Within r²SCAN+rVV10, AlBa3Sb3 (#64) is found to have a shear modulus of 18 GPa and a tensile modulus of 45 GPa.
Co at an interstitial site (Co_i) in ordered InAs0.75P0.25 (#25) was studied in r²SCAN+rVV10, where its V(host + one Co atom) − V(host) equals 10.1 Å³ and its ΔM_tot of the cell on adding one Co atom equals 1.07 μB.
Within r²SCAN+U, La2FeGaO6 (P21/c) is found to have a ρ_calc of 6.89 g/cm³ and an energy relative to competing phases of 4 meV per atom.
Ba3SbP (#14) was studied in r²SCAN+rVV10, where its E_f equals -1.25 eV atom⁻¹.
Within r2SCAN, Al3Cu2Sr (#191) is found to have an E_f of -0.32 eV atom⁻¹.
Within RPBE, the (100) face of Ti2CO (#141) is found to have a CO adsorption energy using the revised PBE functional of Hammer, Hansen and Nørskov of -0.686 eV.
Within r2SCAN, NiSi (#59) is found to have a cell volume per atom of 11.3 Å³/atom. When NiSi (Pnma) is measured, the volume is 12.10 Å³/atom (diffraction).
Within r²SCAN+rVV10, Sc3SbTe2 (R3m) (no spin) is found to have an E_f of -1.29 eV atom⁻¹.
Within r2SCAN, the (100) face of Al2CuMn (#139) is found to have a surface energy per unit area of 1.43 J/m2.
Zr2Gd2O7 pyrochlore was studied in r2SCAN, where its E_f equals -3.75 eV atom⁻¹.
Within r2SCAN, the (130) surface of Zr3AlO (Cmcm) (remark: on (130), next to Al and Zr) is found to have a r²SCAN co-adsorption energy of adjacent H2 fragments of -1.99 eV.
Within r²SCAN+rVV10, Ga5AgSe8 (#111) is found to have a cell volume per atom of 24.5 Å³/atom.